Simulation summary

Compound	Space group	System	Functional	Remark	Theoretical band gap [eV]	measured
GaS	R-3m	ultrathin sheet, layer count 2	DFT-LDA	-	1.97	GaS (3-layer polytype, R-3m): band gap 2.55 eV (film, room-temperature photoluminescence)
GdErV2O8	I-4m2	-	DFT (PBE)	-	0.00	-
GaScO3	Cm	-	WC	-	2.88	-
BaSrCu4O4	I-4m2	-	PBEsol+U	-	2.01	-
(111)-oriented Sr2FeH6 surface	Fm-3m	4.3 Å slab	DFT (PBE)	doubtful	1.05	-
(010)-oriented HfSnS4 surface	Pc	18.9 Å slab	PBE0@PBE	-	1.89	-
ordered MoS0.5Te1.5	Pmc21	ultrathin sheet, layer count 2	HSE06@PBE	-	1.15	-
Sr3AlN3	P63/m	-	HSE06@PBE	-	1.41	-
YAl5N6	C2/m	-	r2SCAN meta-GGA	-	2.42	-
(100)-oriented MoNi3 surface	Pmmn	6.2 Å slab	PW91	-	0.00	-
TiCo3	-	film, in (111) orientation,, ≈8-Å-thick layer	DFT-LDA	-	0.00	-
(11-20)-oriented AlB2-type VB2 surface	-	4.5 Å slab	DFT (PBEsol)	-	0.00	bulk VB2 (P6/mmm): band gap 0 eV (a metal, no gap)
AlTaO4	C2/m	-	HSE06@PBE	-	5.97	-
(100)-oriented ordered HgSe0.8Te0.2 surface	I-4m2	4.4 Å slab	PBEsol+D3	-	1.33	-
Nb2WMo2	R-3m	-	DFT (PBEsol)	-	0.00	-
(101)-oriented Bi2O2Se surface	I4/mmm	11.0 Å slab	DFT-LDA	-	1.32	-